DFT results

compound, symmetry, system, functional, remark, result, measured
HfZrCrN3 (hafnium zirconium chromium nitride), I4mm, -, SevenNet-0 (machine-learned potential), -, formation enthalpy -1.25 eV atom⁻¹, -
AgCuAl intermetallic, P3m1, at 9 GPa, LAK, -, average volume per atom 14.5 Å³ per atom, -
CsLiCu2Cl6 (cesium lithium copper chloride), I-4m2, at 1.5 GPa, DFT (PBEsol), -, D(E) averaged from about 0.2 eV below to about 0.2 eV above EF 0.216 states/eV per atom, -
BN, Fmm2, -1.2% biaxial strain in the (010) plane, DFT-LDA, without LO-TO splitting, highest-frequency Γ mode without LO–TO splitting 1488 1/cm, "unstrained BN (hexagonal, AA' stacking, P63/mmc): highest zone-centre phonon = 1366 cm⁻¹ (Raman spectroscopy)"
Li2NiW2O8 (lithium nickel tungsten oxide), P-1, +1% biaxial strain in the (010) plane, LDA+U, -, net magnetic moment μ 0.15 Bohr magnetons per atom, -
ordered In0.5Ga0.5As, P-4m2, on the lattice of InGaP2, DFT (PBE), -, calculated Eg 0.33 eV, "unstrained In0.5Ga0.5As (alloy, F-43m): band gap = 0.75 eV"
V4PbO8 (vanadium lead oxide), C2/m, -, PBE+U, -, average volume per atom 14.6 Å³ per atom, -
V12AsP6, P-6, -, DFT (PBE), -, length of lattice vector a 9.376 Å; c lattice constant 3.234 Å, -
Cd2Hg2Cl3I5, Pmm2, +2% biaxial strain in the (001) plane, PBE+D3(BJ), -, calculated direct band gap 1.167 eV, -
ZrSnSSe3, P3m1, -, CHGNet 0.3.0+D3(BJ) (machine-learned potential), -, average volume per atom 23.8 Å³ per atom, -
CdTeMoO6, P-421m, +1.2% biaxial strain in the (001) plane, r2SCAN+rVV10, -, calculated direct band gap 3.520 eV, "unstrained CdTeMoO6 (tetragonal, P-421m): band gap = 3.59 eV"
ZrPdNi2Si4, Pm, +4.5% biaxial strain in the (001) plane, DFT (PBEsol), -, D(E) averaged from about 0.4 eV below to about 0.4 eV above EF 0.438 states/eV per atom; total energy per atom referenced to zero strain 18.46 meV per atom; direction-averaged in-plane stress σip (positive for tension) 5.183 GPa, -
ZrPt6Si6 (zirconium platinum silicide), P6/mmm, at 10 GPa, DFT (PBEsol), -, D(E) averaged from about 0.4 eV below to about 0.4 eV above EF 0.449 states/eV per atom, -
HfSi5C6, P3m1, -, GFN1-xTB (tight binding), doubtful, hole effective mass mh* harmonically averaged over directions 1.942 m_0, -
Sr2SnTiO6, I4/m, -, DFT (PBE), -, formation enthalpy -2.66 eV atom⁻¹, -
Al2B2N3Sb, Amm2, at 8 GPa, r2SCAN meta-GGA, -, D(E) averaged from about 0.2 eV below to about 0.2 eV above EF 0.155 states/eV per atom, -
In2AlAsSb2, F222, -3% biaxial strain in the (001) plane, TPSS, doubtful, total energy per atom referenced to zero strain 16.07 meV per atom, -
CuAu-ordered Ga0.5Al0.5N, -, -, B3LYP, -, calculated direct band gap 4.377 eV, -
Ta2O5, Pbam, +3.38% shear strain between [010] and [100], DFT (PBEsol), -, average distance from each atom to its closest neighbor 1.864 Å; shortest O–neighbor distance in the first coordination shell 1.816 Å; maximum first-shell O–neighbour separation r_max 2.048 Å, -
TiPN3, Amm2, -, GW (G₀W₀@PBEsol), -, calculated Eg 1.77 eV, -
TaSi3C4, P3m1, +1.5% uniaxial strain along [11-20], DFT (PBE), -, calculated Eg 0.00 eV, -
MgZnGe2O6, R3, -, rigid-ion Morse (force field), without LO-TO splitting, highest-frequency Γ mode without LO–TO splitting 865 1/cm, -
SiO2, I4/mcm, -, PBE+D3(BJ), without LO-TO splitting, highest-frequency Γ mode without LO–TO splitting 1016 1/cm, SiO2 (P42/mnm): highest zone-centre phonon = 966.2 cm⁻¹ (Raman)
W2MoSi6, C222, -2% biaxial strain in the (001) plane, DFT (PBEsol), without LO-TO splitting, highest-frequency Γ mode without LO–TO splitting 442 1/cm, -
Li3PSeS3, Amm2, -, RPBE, doubtful: it includes the strain energy of another functional's geometry, formation enthalpy -0.84 eV atom⁻¹, -
Tl5RbCl5Br, Pmmm, -2.4% biaxial strain in the (001) plane, B3LYP, -, calculated direct band gap 3.793 eV, -
K2TaNbO6 (potassium tantalum niobium oxide), Fm-3m, -, DFT (PBE), -, lowest zone-center optical phonon frequency (negative if imaginary) -158.2 1/cm, -
GdGa3O6 (gadolinium gallium oxide), Cm, +2.4% biaxial strain in the (001) plane, DFT (PBE), -, maximum first-shell O–neighbour separation r_max 2.333 Å; strain along the (001) plane normal -1.358 %, -
WAsBr, P-3m1, -, optB86b-vdW, -, average volume per atom 20.2 Å³ per atom, -
Zr2TaNb2N5, R3m, -, WC, -, D(E) averaged from about 0.2 eV below to about 0.2 eV above EF 0.416 states/eV per atom, -
TaSi4C3Ge2, R3m, -, rev-vdW-DF2, -, average volume per atom 14.0 Å³ per atom, -
AuCuIn2Sn4 intermetallic, P-3m1, -0.8% biaxial strain in the (10-10) plane, PET-OMat-S (machine-learned potential), -, average volume per atom 26.3 Å³ per atom, -